## anatase-type tin dioxide (I41/amd, no. 141), +2.4% biaxial strain in (001), no Poisson relaxation
DFT-PBEsol results
calculated band gap E_g: 1.15 eV
measured: unstrained SnO2 (phase not stated): band gap 3.6 eV (macroscopic bulk)

## PtCo3Si4 (R3, no. 146), applied [0001]–[1-100] shear of +1.2%
DFT-PBEsol results
calculated band gap E_g: 0.00 eV

## PbSnO3 (Amm2, no. 38)
GLLB-SC results
calculated band gap E_g: 3.26 eV
measured: PbSnO3 (Fd-3m): band gap 2.8 eV (powder, UV-vis diffuse reflectance)

## ordered Hf0.75Ti0.25O2 (Cmmm, no. 65)
DFT-HSE06 results
calculated band gap E_g: 3.22 eV